Computed values

Calculations on BaS₈ in C2, no. 5 (element: Ba) with r²SCAN, harmonic yield a minimum optical phonon frequency at q = 0 (r2SCAN, imaginary given as negative) of 51 1/cm, a highest q = 0 phonon frequency from the analytic part of the r2SCAN dynamical matrix of 479 1/cm, a r2SCAN frequency of the softest cell-doubling mode (imaginary shown as negative) of 16 1/cm, a max. imag. phonon freq. (r2SCAN, listed as negative, 0 if none) of 0 1/cm, a maximum phonon energy ħω_max (r²SCAN) of 485 1/cm and a first moment of the normalized r2SCAN phonon density of states of 206 1/cm.

With r²SCAN, harmonic, we obtain for MgN₄Zr₃ in Pm3̄m, no. 221 (element: Mg) a minimum optical phonon frequency at q = 0 (r2SCAN, imaginary given as negative) of 188 1/cm, a highest q = 0 phonon frequency from the analytic part of the r2SCAN dynamical matrix of 525 1/cm, a r2SCAN frequency of the softest cell-doubling mode (imaginary shown as negative) of 133 1/cm, a max. imag. phonon freq. (r2SCAN, listed as negative, 0 if none) of 0 1/cm, a maximum phonon energy ħω_max (r²SCAN) of 587 1/cm and a first moment of the normalized r2SCAN phonon density of states of 357 1/cm.

Calculations on Ca₂F₂Na₅S in P3̄m1, no. 164 with r²SCAN, harmonic yield a minimum optical phonon frequency at q = 0 (r2SCAN, imaginary given as negative) of 26 1/cm, a highest q = 0 phonon frequency from the analytic part of the r2SCAN dynamical matrix of 338 1/cm, a r2SCAN frequency of the softest cell-doubling mode (imaginary shown as negative) of 10 1/cm, a max. imag. phonon freq. (r2SCAN, listed as negative, 0 if none) of 0 1/cm, a maximum phonon energy ħω_max (r²SCAN) of 338 1/cm and a first moment of the normalized r2SCAN phonon density of states of 152 1/cm.

Calculations on Ir₈Lu₃MgSc₄ in Pm3̄m, no. 221 with r²SCAN, harmonic yield a minimum optical phonon frequency at q = 0 (r2SCAN, imaginary given as negative) of 94 1/cm, a highest q = 0 phonon frequency from the analytic part of the r2SCAN dynamical matrix of 317 1/cm, a r2SCAN frequency of the softest cell-doubling mode (imaginary shown as negative) of 61 1/cm, a max. imag. phonon freq. (r2SCAN, listed as negative, 0 if none) of 0 1/cm, a maximum phonon energy ħω_max (r²SCAN) of 317 1/cm and a first moment of the normalized r2SCAN phonon density of states of 159 1/cm.

Calculations on AgMg₂Pt in Fm3̄m, no. 225 with r²SCAN+rVV10, harmonic yield a minimum optical phonon frequency at q = 0 (r2SCAN, imaginary given as negative) of 94 1/cm, a highest q = 0 phonon frequency from the analytic part of the r2SCAN dynamical matrix of 289 1/cm, a r2SCAN frequency of the softest cell-doubling mode (imaginary shown as negative) of 56 1/cm, a max. imag. phonon freq. (r2SCAN, listed as negative, 0 if none) of 0 1/cm, a maximum phonon energy ħω_max (r²SCAN) of 306 1/cm and a first moment of the normalized r2SCAN phonon density of states of 170 1/cm.

With r²SCAN+rVV10, harmonic, we obtain for pyrite-type PtSb2 in Pa-3 (element: Sb) a minimum optical phonon frequency at q = 0 (r2SCAN, imaginary given as negative) of 80 1/cm, a highest q = 0 phonon frequency from the analytic part of the r2SCAN dynamical matrix of 203 1/cm, a r2SCAN frequency of the softest cell-doubling mode (imaginary shown as negative) of 56 1/cm, a max. imag. phonon freq. (r2SCAN, listed as negative, 0 if none) of 0 1/cm, a maximum phonon energy ħω_max (r²SCAN) of 210 1/cm and a first moment of the normalized r2SCAN phonon density of states of 144 1/cm. In the lab, it shows a highest zone-centre phonon of 202 cm⁻¹ (single crystal, 295 K, far-infrared reflectivity).

With r²SCAN, harmonic, we obtain for Cs₂Mo₃O₁₂Ti in P321, no. 150 a minimum optical phonon frequency at q = 0 (r2SCAN, imaginary given as negative) of 29 1/cm, a highest q = 0 phonon frequency from the analytic part of the r2SCAN dynamical matrix of 979 1/cm, a r2SCAN frequency of the softest cell-doubling mode (imaginary shown as negative) of -13 1/cm, a max. imag. phonon freq. (r2SCAN, listed as negative, 0 if none) of -13 1/cm and a maximum phonon energy ħω_max (r²SCAN) of 980 1/cm.

With r²SCAN, harmonic, we obtain for AlCu₄Zn₃ in Im3̄m, no. 229 a minimum optical phonon frequency at q = 0 (r2SCAN, imaginary given as negative) of 23 1/cm, a highest q = 0 phonon frequency from the analytic part of the r2SCAN dynamical matrix of 306 1/cm, a r2SCAN frequency of the softest cell-doubling mode (imaginary shown as negative) of 33 1/cm, a max. imag. phonon freq. (r2SCAN, listed as negative, 0 if none) of 0 1/cm, a maximum phonon energy ħω_max (r²SCAN) of 306 1/cm and a first moment of the normalized r2SCAN phonon density of states of 163 1/cm.